Calculated properties

| Formula | Symmetry | Case | experiment | Method | Remark | Result |
|---|---|---|---|---|---|---|
| Pb$_{2}$SnTiO$_{6}$ | Pmm2, no. 25 | - | - | LAK | - | mean electron effective mass 0.80 m_e |
| In$_{4}$GaAlN$_{6}$ | P3m1, no. 156 | - | - | GGA-PBE | - | volume 14.4 Å³/atom |
| Na$_{6}$SbBi | P$\bar{6}$m2, no. 187 | - | - | DFT-LDA | - | elastic constant C44 8.55 GPa; Poisson's ratio (Hill average) 0.241; longitudinal speed of sound in a polycrystal 3.235 km/s; transverse speed of sound in a polycrystal 1.890 km/s; elastic Debye temperature 204.7 K |
| Mo$_{4}$Al$_{2}$CN | P$\bar{3}$m1, no. 164 | - | - | SevenNet-l3i5 (machine-learned potential) | - | shear modulus (Hill average) 57.37 GPa; Young's modulus (Hill average) 155.4 GPa; elastic constant C11 219.3 GPa; elastic constant C12 129.1 GPa; elastic constant C13 154.6 GPa; elastic constant C33 337.9 GPa |
| K$_{2}$NaScF$_{6}$ | P4/mmm, no. 123 | (110) biaxial strain, ε = -0.8% | - | PET-OMat-S (machine-learned potential) | - | energy relative to the unstrained cell 0.621 meV/atom; mean in-plane stress, positive in tension -0.793 GPa |
| NiPd$_{5}$Ge$_{2}$Si | Pm, no. 6 | - | - | GGA-PBE | - | density of states within about 0.2 eV of the Fermi level 0.247 states/eV per atom |
| W$_{3}$MoSe$_{7}$Te | P3m1, no. 156 | ε_[1$\bar{1}$00] = +2%, uniaxial | - | rev-vdW-DF2 | - | energy relative to the unstrained cell 4.030 meV/atom; uniaxial stress, positive in tension 3.204 GPa |
| thallium monochloride (TlCl) | Cmcm, no. 63 | - | TlCl (Pm-3m): volume 29.68 Å³/atom (diffraction) | PET-MAD-S 1.6 (machine-learned potential) | - | volume 30.8 Å³/atom |
| ZrTiSi$_{2}$ | Pmn2$_{1}$, no. 31 | under biaxial strain of +1% in the (001) plane, other dimensions fixed | - | GGA-PBEsol | - | mean distance to the nearest neighbour 2.543 Å; shortest distance from Si to its first shell of neighbours 2.446 Å; longest distance from Si to its first shell of neighbours 2.935 Å |
| ScRh$_{6}$C$_{2}$Se$_{2}$ | Pm, no. 6 | - | - | BLYP | - | calculated band gap 0.00 eV |
| SnHfO$_{2}$S | P4/mmm, no. 123 | - | - | r²SCAN | - | formation energy -2.11 eV/atom |
| InS | P63/mmc | - | InS (Pnnm): formation enthalpy -138.1 kJ/mol (298.15 K) | PBE+D3 | doubtful: it includes the strain energy of another functional's geometry | formation energy -0.61 eV/atom |
| InGaS$_{3}$ | P6$_{3}$/mmc, no. 194 | - | - | MACE-MPA-0 (machine-learned potential) | - | shear modulus (Hill average) 27.68 GPa; Young's modulus (Hill average) 74.34 GPa; elastic constant C11 112.0 GPa; elastic constant C12 77.89 GPa; elastic constant C13 45.94 GPa; elastic constant C33 146.7 GPa |
| Ta$_{8}$Nb$_{2}$B$_{5}$ | C2/m, no. 12 | at the lattice parameters of Ta$_{8}$Nb$_{2}$C$_{5}$ | - | GGA-PBE | - | density of states within about 0.4 eV of the Fermi level 0.566 states/eV per atom |
| TaVN$_{2}$ | Imm2, no. 44 | - | - | PET-OMAD-S (machine-learned potential) | - | shear modulus (Hill average) 219.6 GPa; Young's modulus (Hill average) 534.2 GPa; Poisson's ratio (Hill average) 0.216; longitudinal speed of sound in a polycrystal 7.347 km/s; transverse speed of sound in a polycrystal 4.419 km/s; elastic Debye temperature 684.7 K |
| B$_{2}$NP | P$\bar{6}$m2, no. 187 | - | - | rev-vdW-DF2 | - | formation energy 0.12 eV/atom |
| ZrSiO4 | Pmmm | - | ZrSiO4 (I41/amd): volume 10.90 Å³/atom (diffraction) | GGA-PBE | - | volume 10.8 Å³/atom |
| MgCd3Te4 | Cm | +2.4% biaxial strain in the (010) plane | - | DFT-LDA | - | energy relative to the unstrained cell 7.871 meV/atom; mean in-plane stress, positive in tension 1.572 GPa |
| GaAl | R$\bar{3}$m, no. 166 | - | - | GGA-PBE | - | bulk modulus 61 GPa |
| Ga3AlN4 | Cm | - | Ga3AlN4 (alloy, P63mc): band gap 3.95 eV (film, 106 nm, 300 K, spectroscopic ellipsometry) | mBJ | - | calculated smallest direct gap 3.370 eV |
| Al$_{2}$SeS | R3m, no. 160 | - | - | MACE-MPA-0 (machine-learned potential) | doubtful: it includes the strain energy of another functional's geometry | formation energy -0.74 eV/atom |
| RbAu$_{3}$O$_{2}$ | P$\bar{3}$m1, no. 164 | - | - | GW (G0W0@PBE) | - | calculated band gap 2.90 eV |
| MgCdZn$_{2}$O$_{4}$ | Cm, no. 8 | - | - | GGA-PBEsol | doubtful | mean electronic relative permittivity 5.183; long-wavelength refractive index (mean over directions) 2.277 |
| MoAl2 | I41/amd | -1% biaxial strain in the (001) plane | - | GGA-PBEsol | - | density of states within about 0.4 eV of the Fermi level 0.783 states/eV per atom |
| Al$_{2}$TaNbO$_{8}$ | Cm, no. 8 | - | - | SevenNet-l3i5 (machine-learned potential) | without LO-TO splitting | highest zone-center phonon frequency 918 cm-1 |
| WTi$_{2}$SnS$_{8}$ | C2/m, no. 12 | ε_[001] = -1%, uniaxial | - | GFN1-xTB (tight binding) | - | volume 18.5 Å³/atom |
| Fe$_{3}$GaC | Pm$\bar{3}$m, no. 221 | - | - | MACE-MPA-0 (machine-learned potential) | - | shear modulus (Hill average) 105.4 GPa; Young's modulus (Hill average) 273.1 GPa; elastic constant C11 402.5 GPa; elastic constant C12 132.2 GPa; elastic constant C44 89.21 GPa; Poisson's ratio (Hill average) 0.295 |
| beta-plumbous fluoride | - | - | volume 17.46 Å³/atom (diffraction) | r²SCAN | - | volume 17.3 Å³/atom |
| SnGe3Se4 | Pm | +3% biaxial strain in the (001) plane, other dimensions held | - | PBE0 | - | calculated band gap 2.00 eV |
| hydrophilite (calcium dichloride) | - | - | volume 28.09 Å³/atom (diffraction) | GGA-PBEsol | - | volume 27.3 Å³/atom |
| Al$_{4}$InN$_{5}$ | R$\bar{3}$m, no. 166 | - | Al0.8In0.2N (alloy, P63mc): band gap 4.44 eV (film, in the basal plane, 300 K, spectroscopic ellipsometry) | GGA-PBEsol | - | calculated smallest direct gap 3.232 eV |
| SbBr$_{4}$ | Cmmm, no. 65 | - | - | vdW-DF | - | formation energy -0.69 eV/atom |